| Compound | Space group | System | Theory | Remark | Result | observed |
|---|---|---|---|---|---|---|
| PtNiSi2 | Pmc21 | (010) surface, 11.7 Å slab | LDA | - | E_surf 2.61 J/m^2 | - |
| Ba5Si3 | P4/ncc | - | r²SCAN | - | lattice parameter along the a axis 8.525 Å; unit cell dimension c 16.53 Å | a = 8.465, c = 16.45 Å (298 K, diffraction) |
| TiCu2Al | P4mm | (110) surface, 6.2 Å film | PBEsol | - | DOS within ~0.2 eV of E_F 0.792 states/eV per atom | - |
| ordered In0.5Al0.5P | Pmn21 | (100) surface, 6.0 Å slab | PBEsol | - | electron affinity (EA) 4.44 eV | - |
| Hf2Zr2Nb2C3N3 | Pm | - | PET-OMat-S (machine-learned potential) | - | V/N 11.9 A^3/atom | - |
| NaSb | P21/c | neutral antisite Na on the Sb sublattice (site 2 of 2), in the antimony-rich limit, using a cell of 32 atoms | SevenNet-0 (machine-learned potential) | - | ΔE_f 0.81 eV | - |
| ordered Ba0.25Sr0.75F2 | Pm-3m | - | LDA | - | incompressibility 85 GPa | - |
| CuZnO2 | P3m1 | - | AM05 | - | DOS within ~0.4 eV of E_F 0.707 states/eV per atom | - |
| omega-Zr | - | neutral C interstitial, periodic cell with 36 atoms | r²SCAN | - | DOS within ~0.4 eV of E_F 0.876 states/eV per atom | - |
| HfSn3S7Se | P3m1 | neutral missing S atom (site 3 of 7), periodic cell with 36 atoms | PBE+D3(BJ) | - | average outward relaxation of the first-neighbor shell around the defect 0.050 Å; largest displacement magnitude among host-lattice atoms 0.660 Å | - |
| CdS | P63/mmc | (10-10) surface, 9.9 Å film | PBEsol | - | ionization potential (IP) 5.70 eV | CdS (P63mc): ionisation energy 7.26 eV (photoemission) |
| In4Ga2TeSe5 | Cm | - | r2SCAN+D3(BJ) | - | theoretical energy gap 0.73 eV | - |
| Ta2Nb2As4Sb3P | Cm | - | PBEsol | - | V/N 19.0 A^3/atom | - |
| Cu2HfP2 | P-3m1 | (0001) surface, 18.2 Å slab | r²SCAN | doubtful: it includes the strain energy of another functional's geometry | E_surf 0.71 J/m^2 | - |
| ordered Sr1.5Ca0.5AsH | Fmmm | - | PBEsol | - | alloy formation enthalpy from the P4/mmm parent compounds Sr2AsH and Ca2AsH 13.34 meV atom⁻¹ | - |
| ScAuGa | P63mc | (11-20) surface, 8.9 Å film | r²SCAN | doubtful: it includes the strain energy of another functional's geometry | E_surf 1.55 J/m^2 | - |
| In2AlSb2As | P3m1 | (11-20) surface, 6.6 Å film | LDA | doubtful: it includes the strain energy of another functional's geometry | E_surf 0.61 J/m^2 | - |
| Be5CdO6 | Cm | neutral Be vacancy (site 3 of 5), 36-atom cell | LDA | - | net μ_spin per cell 2 Bohr magnetons; largest atomic spin magnetic moment 0.354 Bohr magnetons | - |
| ordered AlAs0.5Sb0.5 | P-4m2 | (100) surface, 10.6 Å slab | revTPSS | - | electron affinity (EA) 4.48 eV | - |
| D023 HfAl3 | - | - | PBEsol | doubtful: it includes the strain energy of another functional's geometry | enthalpy of formation -0.41 eV atom⁻¹ | formation enthalpy -148 kJ/mol (give or take 0.021, at 300 K, by direct drop calorimetry) |
| Ga2AlAsSb2 | Imm2 | (010) surface, 8.5 Å slab | LAK | - | ionization potential (IP) 4.84 eV | - |
| AlB2P3 | P3m1 | - | r²SCAN | - | theoretical minimum direct energy gap 1.752 eV | - |
| PdF2-type MgF2 | - | - | PBE | doubtful: it includes the strain energy of another functional's geometry | enthalpy of formation -3.44 eV atom⁻¹ | MgF2 (sellaite, P42/mnm): formation enthalpy -1124.2 kJ/mol (298.15 K) |
| Mg10InAs | Amm2 | neutral As-on-Mg antisite (site 1 of 7), 36-atom cell | PBEsol | - | average outward relaxation of the first-neighbor shell around the defect -0.058 Å; largest displacement magnitude among host-lattice atoms 1.310 Å | - |
| HfTi2N3 | Immm | - | LDA | - | DOS within ~0.4 eV of E_F 0.417 states/eV per atom | - |
| PtAl2 | I4/mcm | (100) surface, 6.1 Å film | PBEsol | doubtful: it includes the strain energy of another functional's geometry | E_surf 1.56 J/m^2 | - |
| ordered InP0.6As0.4 | R3m | (11-20) surface, 4.3 Å slab | r²SCAN | - | theoretical minimum direct energy gap 2.023 eV | InP0.6As0.4 (alloy, F-43m): band gap 0.93 eV (film, 4 K, photoluminescence) |
| ordered Sn0.75Si0.25O2 | Cmmm | F on the O site (next to 1 Si and 2 Sn), sublattice concentration 1/16 | revPBE+D3(BJ) | doubtful: it includes the strain energy of another functional's geometry | substitution energy E_sub 0.42 eV | - |
| WS2 | - | neutral missing S atom in a sheet, periodic cell with 36 atoms | revTPSS | - | ionization potential (IP) 5.72 eV | - |
| WReO6 | P4/mmm | - | PBE+rVV10L | - | DOS within ~0.4 eV of E_F 0.168 states/eV per atom | - |
| GaAs | - | (110) film, about 8 Å thick, with N for the outermost As | PBEsol | - | electron affinity (EA) 4.95 eV | - |
| La2Pd2ZnSn | Pc | neutral Pd-on-Sn antisite, 24-atom cell | vdW-DF-cx | - | DOS within ~0.4 eV of E_F 0.665 states/eV per atom | - |